1. Br2 Pd1 Te1 [P-1]: r2SCAN+rVV10, averaged at 300 K average effective mass of holes 1.15 m₀
2. H6 Hf1 Ni2 Sc1 [Amm2]: PBEsol, at 300 K with vibrations PBEsol volume at room temperature including vibrational effects 7.77 Å³/atom
3. F6 Li2 Zr1 [P42/mnm]: DFT-HSE06 calculated minimum direct band gap 8.85 eV
4. ZnNBr2 [P2/m]: r2SCAN+D4 volume 30 Å³/atom
5. Co1 O3 Pr1 [R-3c]: derived from VASP (r2SCAN) and from harmonic phonons (PBEsol) CV per unit volume at 298 K from PBEsol harmonic phonons 3.05 MJ/(m³·K)
6. Po1 Te1 [P-3m1]: DFT-r2SCAN mass per unit volume 7.81 g cm⁻³, E_hull (compound itself excluded from the hull) 63 meV atom⁻¹, crystal binding energy relative to isolated atoms 2.17 eV/atom, DOS(EF) 0.01 per eV per atom
7. layered alpha-LiAlO2: DFT-r2SCAN volume 8 Å³/atom; vs experimental value: LiAlO2 (P41212): volume 10.52 Å³/atom (diffraction)
8. Br4 Cs1 I1 Sn2 [I4/mcm]: r2SCAN with spin-orbit coupling r2SCAN spin splitting at the valence band maximum 0.000 meV, Rashba spin-orbit coupling strength at the top of the valence band in r2SCAN 0.00 eV Å, conduction-band-edge spin splitting calculated with r²SCAN 0.000 meV, r²SCAN conduction-band-edge Rashba constant 0.00 eV Å, ΔE_valley (VBM, r2SCAN) 0.000 meV
9. Al3 Au1 La1 [I4mm]: DFT-r2SCAN net magnetization 0.0 μ_B/atom
10. Pd1 S1 Se1 [P21]: r2SCAN+rVV10 volume 21 Å³/atom
11. Cu1 S3 Sn1 Tl1 [P-31m], temperature: 300: Boltzmann equation in PET-MAD, on a structure that the potential relaxed and DFT didn't MLIP-BTE ⟨κ_lat⟩ at room temperature 0.97 W m-1 K-1, lattice thermal conductivity along the most conductive direction at room temperature from the Boltzmann transport equation with a machine-learned potential 1.19 W m-1 K-1, κL along the lowest-κ direction at room temperature (MLIP, BTE) 0.54 W m-1 K-1, κph anisotropy ratio (max/min, 300 K, MLFF + BTE) 2.23, κL,avg (300 K, isotopically pure, BTE, MLIP) 0.99 W m-1 K-1, avg. phonon linewidth/frequency (300 K, BTE, ML potential) 4.2 %
12. F1 La1 Se1 [P63/mmc]: DFT-HSE06 calculated energy gap 2.6 eV; vs experimental value: band gap 2.81 eV (powder, diffuse reflectance)
13. B4 Lu1 Ti1 [P6/mmm]: DFT-r2SCAN net magnetization 0.0 μ_B/atom
14. CuSH [P-3m1]: HSE06+D3 calculated energy gap 1.6 eV
15. K3WOHS4 [Pmn21]: r2SCAN+rVV10 calculated energy gap 2.6 eV
16. Rb1 Sb3 Se5 [Pnma]: derived from perturbation theory for the dielectric response (r2SCAN) greatest of the three principal refractive indices 3.88, average Born effective charge of Sb 4.80 e